{"formula": "MgAl2O4", "sg": "R3m", "case": "-1% biaxial strain in the (0001) plane", "xc": "PBE", "perpendicular strain ε_⊥ along the (0001) normal [%]": 0.492}
{"formula": "alpha-trisilicon tetranitride", "sg": "No. 159", "case": "-2.4% biaxial strain in (10-10), no Poisson relaxation", "xc": "GFN1-xTB (tight binding)", "theoretical minimum vertical band gap [eV]": 4.842, "measured": "unstrained Si3N4 (P31c): optical gap 5.6 eV (powder, diffuse reflectance edge)"}
{"formula": "Ca2NH", "sg": "P-3m1", "xc": "HSE06@PBE", "theoretical minimum vertical band gap [eV]": 2.928}
{"formula": "orthorhombic Hf3Nb5N8", "sg": "No. 42", "case": "+1.5% equibiaxial strain in (001)", "xc": "MACE-MPA-0 (machine-learned potential)", "V/N [Å^3/atom]": 11.3}